[PET-MAD-S 1.6 (machine-learned potential)] Cu2ZnTiSe4 (I-42m): V/N = 21.9 Å3/atom
[rev-vdW-DF2] GeBi2Te4 (R-3m): V/N = 32.5 Å3/atom [experiment: volume 29.61 Å³/atom (diffraction)]
[DFT (PBEsol)] PbRuO3 (Pm-3m), pressurized to 5 GPa: V/N = 11.8 Å3/atom
[CHGNet 0.3.0 (machine-learned potential)] indium orthoniobate (Cmmm), +1% biaxial strain parallel to (001): V/N = 13.0 Å3/atom [experiment: unstrained InNbO4 (P2/c): volume 11.96 Å³/atom (diffraction)]
[DFT (PBE)] CsLiCoF4 (P4/mmm), at 3 GPa: V/N = 15.7 Å3/atom
[PET-MAD-S 1.6 (machine-learned potential)] AlSb (F-43m): V/N = 29.6 Å3/atom [experiment: volume 28.86 Å³/atom (diffraction)]
[DFT (r2SCAN)] trititanium aluminide (P6_3/mmc), -1.5% biaxial strain parallel to (0001): V/N = 16.2 Å3/atom [experiment: unstrained Ti3Al (P63/mmc): volume 16.72 Å³/atom (300 K, diffraction)]
[RPBE] ZrTaSiGe (Pm): V/N = 17.6 Å3/atom
[DFT (r2SCAN)] NbRuCoAl (P4mm): V/N = 13.8 Å3/atom
[PBE+U] lithium manganese dioxide (Fddd): V/N = 9.6 Å3/atom [experiment: LiMnO2 (Pmmn): volume 9.23 Å³/atom (diffraction)]
[rigid-ion Morse (force field)] GeSi2O6 (C2), -3% [100] uniaxial strain: V/N = 13.5 Å3/atom
[DFT (PBEsol)] Ti2TaNbCo8 (R3m), pressurized to 5 GPa: V/N = 11.8 Å3/atom
[MACE-MPA-0 (machine-learned potential)] antifluorite dirubidium sulfide (Fm-3m): V/N = 39.9 Å3/atom [experiment: volume 37.31 Å³/atom (diffraction)]
[CHGNet 0.3.0 (machine-learned potential)] NaNbS2 (P6_3/mmc), -1.5% biaxial strain parallel to (11-20): V/N = 17.8 Å3/atom [experiment: unstrained NaNbS2 (P63/mmc): volume 17.81 Å³/atom (diffraction)]
[DFT (PBE)] WMoO6 (P4/mmm), pressurized to 7.5 GPa: V/N = 13.5 Å3/atom
[GFN1-xTB (tight binding)] Ge2Si (I4/mmm) (remark: doubtful: it relaxed to a cell whose proportions differ from the given one's by over 8%): V/N = 21.1 Å3/atom